crystal & symmetry & case & functional & remark & net magnetic moment μ [μB/atom] & experiment \\
\hline
monoclinic Fe$_{2}$Ta$_{2}$TeSe$_{5}$ & Pm & - & r2SCAN meta-GGA & not the ground state & 0.59 & - \\
tetragonal Sc$_{5}$Co$_{4}$Pt & P4/mmm & - & HSE06 hybrid DFT & - & 0.12 & - \\
monoclinic TbFCl$_{2}$ & C2/c & - & DFT (PBEsol) & - & 1.50 & - \\
orthorhombic TaNbMn & Imma & - & DFT-LDA & - & 0.26 & - \\
ScMnFe4 & F-43m & - & r²SCAN+rVV10 & - & 2.14 & - \\
trigonal cerium oxytelluride & P-3m1 & - & DFT (PBEsol) & - & 0.40 & - \\
trigonal MoVSe$_{2}$Te$_{2}$ & P3m1 & - & LDA+SOC & - & 0.13 & - \\
tetragonal Fr$_{2}$RhF$_{5}$ & P4/mmm & -1% (001) biaxial strain & DFT-LDA & - & 0.04 & - \\
tetragonal TiAu$_{2}$ & I4/mmm & - & r²SCAN+D3(BJ) & - & 0.18 & - \\
tetragonal BaVNiP$_{2}$ & I-4m2 & +1.6% (110) biaxial strain & DFT (PBEsol) & - & 0.19 & - \\
TiAgF6 & P-1 & +1.5% biaxial strain in the (001) plane, other dimensions held & HISS & - & 0.12 & - \\
triclinic Li$_{2}$ReBr$_{2}$Cl$_{4}$ & P-1 & - & rVV10 & not the ground state & 0.33 & - \\
tetragonal Ba$_{2}$CrVSO$_{5}$ & I4mm & - & DFT (PBEsol) & not the ground state & 0.30 & - \\
tetragonal Re$_{2}$CoZn & P4mm & - & TPSS & - & 0.27 & - \\
hexagonal Fe$_{6}$SiGe$_{2}$ & P-62m & - & HSE06 hybrid DFT & - & 1.84 & - \\
BeMn3S4 & Cm & - & HSE06 hybrid DFT & - & 0.00 & - \\
tetragonal Cs$_{2}$MoOBr$_{5}$ & I4mm & +1.5% (001) biaxial strain & AM05 & - & 0.11 & - \\
CsCoO2 & P4/nmm & - & r2SCAN meta-GGA & not the ground state & 1.00 & - \\
tetragonal Mn$_{2}$InAl & P4/mmm & using the Mn$_{2}$InGa cell parameters & SCAN+rVV10 & - & 1.70 & - \\
cubic TiPdNiGa & F-43m & using the TiPdNiAl cell parameters & r2SCAN meta-GGA & - & 0.00 & - \\
orthorhombic manganese(II) telluride & Cmc2$_{1}$ & (100)-plane biaxial strain: +2.4%, cell clamped out of plane & AM05+U & - & 0.00 & - \\
MnBeZn2O4 & I-42m & -2.4% uniaxial strain along [110], other dimensions held & HSE06 hybrid DFT & - & 0.62 & - \\
Ta5Co & P2/m & - & r²SCAN+rVV10 & - & 0.14 & - \\
orthorhombic ZrV$_{2}$O & Cmmm & - & r2SCAN meta-GGA & - & 0.26 & - \\
CuBi2VO6 & C2/m & on the lattice of CuBi2MnO6 & r2SCAN meta-GGA & doubtful: a control may not isolate what it is meant to, or may not be quite as described & 0.20 & - \\
tetragonal BaCrNiAs$_{2}$ & I-4m2 & (100)-plane biaxial strain: +3.6%, cell clamped out of plane & r²SCAN+rVV10 & doubtful & 0.40 & - \\
tetragonal europium dicarbide & I4/mmm & - & OFR2 & - & 2.25 & EuC2 (C2/c): saturation moment per atom = 2.233 μB (ceramic, 2.5 K, vibrating sample magnetometry up to 14 T) \\
tetragonal ScMn$_{2}$Si$_{2}$ & I4/mmm & - & HSE06 hybrid DFT & - & 1.53 & - \\
tetragonal Ti$_{3}$Co$_{2}$Cu & P4/mmm & - & DFT (PBEsol) & - & 0.00 & - \\
rhombohedral Zr$_{2}$VCr & R-3m & - & DFT (PBEsol) & - & 0.37 & - \\
TiFeCoGa & F-43m & on the lattice of TiFeCoAl & HSE06 hybrid DFT & - & 0.00 & - \\
orthorhombic manganese(II) selenide & Cmc2$_{1}$ & - & PBEsol+U & - & 0.00 & - \\